Simulation summary

According to r2SCAN, orthorhombic BaSi₂ (100) (outermost layer Ba, subsurface Si, Ba and 3 Si, from the bulk band edges) has an electron affinity of 2.40 eV. When BaSi2 (Pnma) is measured, the electron affinity is 3.2 eV (film).